{"compound": "VWSn", "space_group": "I4/mmm, no. 139", "method": "HSE06", "calculated E_gap [eV]": 0.00}
{"compound": "AlGa₃O₄", "space_group": "C2, no. 5", "method": "AK13", "calculated E_gap [eV]": 3.25}
{"compound": "Pt₄Ni₄Ga", "system": "(100) slab, about 8 Å thick (on the ordered crystal's own axes), with Co for the outermost Ni", "method": "HSE06", "calculated E_gap [eV]": 0.00}
{"compound": "Cd₂ZnSe₃", "space_group": "P3m1, no. 156", "system": "(11-20) slab, 10.5 Å film", "method": "TASK", "calculated E_gap [eV]": 2.63, "experiment": "bulk Cd2ZnSe3 (alloy, P63mc): band gap 1.99 eV (295 K, photoluminescence)"}
{"compound": "CuAuIn", "space_group": "Imma", "method": "OFR2", "calculated E_gap [eV]": 0.00}
{"compound": "TaCo₆Al₅", "space_group": "Cmmm, no. 65", "system": "(010) slab, 12.2 Å film", "method": "HSE06", "calculated E_gap [eV]": 0.00}
{"compound": "Hf₂Rh₂Au", "space_group": "P4/mbm, no. 127", "method": "HSE12", "calculated E_gap [eV]": 0.00}
{"compound": "NiAg₂Al₅", "space_group": "R3m, no. 160", "system": "(11-20) slab, 4.3 Å film", "method": "HSE06", "calculated E_gap [eV]": 0.00}